crystal	space group	method	average volume per atom [Å^3/atom]	observed
RuMg4Y	Cmmm	r²SCAN	21.5	-
Mo6LaSe8	R-3	r²SCAN	21.3	-
PdRhYLa	Amm2	r²SCAN	23.0	-
CeY2Pb7	Cmmm	r²SCAN	28.8	-
ordered LiBr0.75Cl0.25	Pmn2_1	r²SCAN	23.8	-
SnCuNa3Se4	P2_1/c	r2SCAN+rVV10	24.7	volume 25.19 Å³/atom (293 K, diffraction)
VCrNa2Se4	P2/m	r²SCAN	20.9	-
C18H16FNO	P21	r2SCAN+rVV10	9.0	-
Mg5Au2In4	Pbam	r²SCAN	21.1	-
CrPbTeO6	C2	r²SCAN	13.7	-
SrRuO3	Cm	r²SCAN	12.8	SrRuO3 (Pnma): volume 12.08 Å³/atom (diffraction)
ordered Sr0.5Ca0.5Pt	P-6m2	r²SCAN	25.9	-
NiCo2MnN	P4/mmm	r²SCAN	10.6	-
Hf3CoRu2	P4/mmm	r²SCAN	16.6	-
Zn6Pt5Pd	P2/m	r²SCAN	14.1	-
Tl3NdDy2Te6	C2/m	r2SCAN+rVV10	34.6	-
GaPdCaGe2	I4mm	r²SCAN	19.8	-
TlRbCsSb	Imm2	r2SCAN+rVV10	42.0	-
AgPd4La	F-43m	r²SCAN	18.4	-
CdPb2TeO6	C2/c	r²SCAN	14.1	-
Y2LaCa	R-3m	r²SCAN	36.2	-
HgCs6Br5	C2/m	r2SCAN+rVV10	48.5	-
PuSrLiTe3	P2_1/m	r2SCAN+rVV10	32.6	-
cubic ye'elimite (Ca4Al6O16S)	-	r²SCAN	15.0	Ca4Al6O16S (I23): volume 14.37 Å³/atom (diffraction)